Calculated properties

According to revPBE, ZrSi in #65 (Pmm2 starting configuration) has a volume of 18.6 Å³ per atom. In the lab, ZrSi (Cmcm) shows a volume of 17.49 Å³/atom (diffraction).
At the PBEsol level, Ta$_{2}$W in #69 (+1.5% axial strain along [100] at fixed cross-section) shows a mean distance to the nearest neighbour of 2.763 Å, a shortest distance from W to its first shell of neighbours of 2.763 Å and a longest distance from W to its first shell of neighbours of 2.827 Å.
At the PBE level, CsBiZr$_{2}$O$_{6}$ in #123 shows a formation energy of -2.42 eV per atom.
According to PBE, Li3TaO4 in Pmn21 has a calculated smallest direct gap of 5.415 eV. As measured, Li3TaO4 (alloy, Fm-3m) has a smallest direct gap of 4.95 eV (diffuse reflectance).
At the MACE-MPA-0 (machine-learned potential) level, HfNbNi$_{6}$ in #187 (remark: without LO-TO splitting) shows a highest zone-center phonon frequency of 231 cm⁻¹.
According to HSE03, Rb$_{4}$MoS$_{4}$ in #215 has a net magnetic moment of 0.22 μB per atom.
At the r2SCAN level, La$_{2}$ScFeO$_{6}$ in #148 (remark: doubtful) shows a mean electron effective mass of 1.96 electron masses.
At the PBE level, HfTa$_{5}$N$_{6}$ in #187 shows a volume of 10.8 Å³ per atom.
At the revPBE level, Pb$_{2}$LaTaO$_{6}$ in #12 (using the Ba$_{2}$LaTaO$_{6}$ cell parameters) shows a mean electron effective mass of 0.38 electron masses.
According to RPBE, CoPd in #187 has a net magnetic moment of 1.12 μB per atom. In experiments on CoPd (phase not stated), the saturation moment per atom is 1.16 μB.
At the PBE level, V$_{6}$PtPd in #123 ((001) biaxial strain, ε = -0.5%) shows a lattice constant a of 4.138 Å, a lattice constant c of 6.482 Å, a density of 9.085 g/cm³, a mean distance to the nearest neighbour of 2.627 Å, a shortest distance from Pd to its first shell of neighbours of 2.629 Å and a longest distance from Pd to its first shell of neighbours of 3.241 Å.
According to PBE+D4, B1 KF has a bulk modulus of 31 GPa. As measured, it has a bulk modulus of 30.22 GPa (rocksalt, 298 K, isothermal, from compiled elastic constants).
According to PBEsol, NiCo2Si3 in P4/mmm (on the lattice of RuCo2Si3) has a density of states within about 0.2 eV of the Fermi level of 0.664 states/eV per atom, a Drude plasma energy (mean over directions) of 4.796 eV, a Drude plasma energy (in the basal plane) of 5.331 eV, a Drude plasma energy (along c) of 3.489 eV, a resistivity times mean free path, ρλ (mean over directions) of 9.203 10⁻¹⁶ Ω m² and a resistivity times mean free path, ρλ (in the basal plane) of 7.332 10⁻¹⁶ Ω m².
According to LAK, Ba$_{2}$BiNbO$_{6}$ in #123 (external pressure of 4.5 GPa) has a density of states within about 0.2 eV of the Fermi level of 0.123 states/eV per atom.
At the r2SCAN level, Pb$_{2}$SeTe in #99 shows a lowest optical phonon at the zone centre (negative if imaginary) of -41.39 cm⁻¹.
At the PBE level, AgHgAsTe$_{3}$ in #9 (remark: doubtful: it includes the strain energy of another functional's geometry) shows a formation energy of -0.04 eV per atom.
At the LDA level, TiS$_{2}$ in #164 (remark: doubtful) shows a density of states within about 0.2 eV of the Fermi level of 0.205 states/eV per atom.
According to PBE, BaAl$_{2}$Si$_{2}$ in #62 ((001) biaxial strain, ε = -2.25%) has a volume of 22.7 Å³ per atom. When unstrained BaAl2Si2 (Pnma) is measured, the volume is 23.16 Å³/atom (298 K, diffraction).
At the PBE+D4 level, Ga$_{2}$BP$_{3}$ in #44 (remark: doubtful: it includes the strain energy of another functional's geometry) shows a formation energy of -0.32 eV per atom.
At the WC level, MgZnO2 in P-4m2 (+0.5% biaxial strain in the (001) plane) shows a volume of 11.9 Å³ per atom.
At the PBE+D3(BJ) level, BiNbC$_{2}$ in #186 (external pressure of 0.5 GPa) (remark: doubtful: the gap is so narrow that the bands may be inverted) shows a mean electron effective mass of 0.46 electron masses.
At the r²SCAN+rVV10 level, 1T-VS$_{2}$ in #164 (using the CrS$_{2}$ cell parameters) shows a calculated band gap of 0.00 eV.
At the r2SCAN level, SrO2 in I4/mmm shows a mean electron effective mass of 0.59 electron masses.
According to r2SCAN, In$_{2}$PAs in #160 (remark: doubtful: it includes the strain energy of another functional's geometry) has an energy relative to the R-3m structure of -254.5 meV/atom.
According to r²SCAN+rVV10, InB3N4 in C2/m has a density of states within about 0.4 eV of the Fermi level of 0.091 states/eV per atom.
According to HSE06@PBE, MgZn$_{4}$O$_{5}$ in #82 ((001) biaxial strain, ε = +2%) has a calculated smallest direct gap of 2.873 eV. In the lab, Zn0.8Mg0.2O (alloy, Fm-3m) shows a smallest direct gap of 4.73 eV (film, abstract says band gap).
At the PBE level, Cd2AsCl in P3m1 (+1% biaxial strain in the (0001) plane) shows a volume of 31.4 Å³ per atom.
At the PBEsol level, a sheet of PdPtSe$_{2}$S$_{2}$ shows a lowest optical phonon at the zone centre (negative if imaginary) of 92.34 cm⁻¹.
According to r²SCAN+D3(BJ), NbMoS$_{3}$Se in #156 has a volume of 19.3 Å³ per atom.
At the PBEsol+D3(BJ) level, Al3B5N8 in Amm2 shows a volume of 10.2 Å³ per atom.
At the PBEsol level, YSc2InN4 in P2/m shows a calculated band gap of 0.69 eV.
At the LAK level, Hf$_{2}$Nb$_{2}$VC$_{5}$ in #160 shows a density of states within about 0.2 eV of the Fermi level of 0.325 states/eV per atom.